Computed values

Task: estimate the r2SCAN+rVV10 result for trigonal Te (external pressure of 1.5 GPa) (remark: without LO-TO splitting).
Answer: highest-frequency Γ mode without LO–TO splitting 135 cm⁻¹
As measured, Te (crystalline tellurium, P3121) at ambient pressure has a highest zone-centre phonon of 142 cm⁻¹ (Raman scattering).

Task: estimate the LDA result for layered perovskite Ta₂SrLi₂O₇ (I4/mmm, no. 139) (+2.4% biaxial strain parallel to (001)) (remark: without LO-TO splitting).
Answer: highest-frequency Γ mode without LO–TO splitting 839 cm⁻¹